Calculated properties

NbLiTeO6 (R3)
functional: DFT (PBE)
volume: 11.7 Å³/atom

Al3GaP3As (Cm)
functional: DFT (PBEsol)
volume: 21.0 Å³/atom

cesium fluorosilicate (Fm-3m)
functional: MACE-MPA-0+D3(BJ) (machine-learned potential)
volume: 20.2 Å³/atom
expt.: volume 19.52 Å³/atom (diffraction)

rock-salt BaTe (Fm-3m)
functional: DFT (LDA)
volume: 40.6 Å³/atom
expt.: volume 42.62 Å³/atom (diffraction)

Sr2KAsI2 (P-6m2)
functional: rSCAN
volume: 38.4 Å³/atom

SrBaTi2O6 (strontium barium titanium oxide) (Amm2)
functional: DFT (r2SCAN)
volume: 12.5 Å³/atom

AlGa2AsSb2 (Imm2)
functional: DFT (PBEsol)
volume: 26.7 Å³/atom

Al2Ga2PAs3 (Cm)
functional: PBE+D3(BJ)
volume: 22.6 Å³/atom